{"compound": "Al6As5Sb", "space_group": "P3m1, no. 156", "method": "hybrid DFT (HSE06)", "theoretical widest band gap in the vicinity of the Fermi level [eV]": 1.277, "theoretical ε(lowest unoccupied) − ε(highest occupied) [eV]": 1.277}
{"compound": "B3N2P", "space_group": "P3m1", "system": "S substituting for N (site 2 of 2), 1 in 8", "method": "revTPSS", "remark": "doubtful: it includes the strain energy of another functional's geometry", "substitution energy E_sub [eV]": 3.23}
{"compound": "C49 TiSi2", "observed": "TiSi2 (Fddd): formation enthalpy = -170 kJ/mol (give or take 0.029, by high-temperature calorimetry)", "method": "DFT (PBEsol)", "formation enthalpy [eV atom⁻¹]": -0.67}
{"compound": "tungsten sulfide (WS2)", "space_group": "P63/mmc, no. 194", "system": "Li_i (q = 0), W-rich limit, 24-atom supercell", "method": "PET-OMAD-S+D3(BJ) (machine-learned potential)", "defect formation enthalpy ΔHf [eV]": -1.25}
{"compound": "W2FeB2", "space_group": "Immm", "system": "(100) surface, 9.5 Å film", "method": "DFT (PBE)", "remark": "doubtful", "average nearest-neighbor distance ⟨dNN⟩ [Å]": 2.073, "distance between the top and bottom atomic planes of the slab [Å]": 8.289, "smallest interatomic separation [Å]": 1.776}
{"compound": "lithium magnesium manganese oxide (Li2MgMn3O8)", "space_group": "R-3m, no. 166", "system": "Mg_Mn (q = 0), 56-atom cell, μi = μi(pure element)", "method": "optB88-vdW", "remark": "doubtful: it includes the strain energy of another functional's geometry", "defect formation enthalpy ΔHf [eV]": 0.70}
{"compound": "Cd4S2SeTe", "space_group": "Cm", "system": "(010) surface, 10.7 Å film", "method": "Stillinger-Weber (force field)", "E_surf [J m-2]": 0.75}
{"compound": "SnGeSb4Te8", "space_group": "P2/m, no. 10", "method": "DFT (PBE)", "volume [Å³/atom]": 31.2}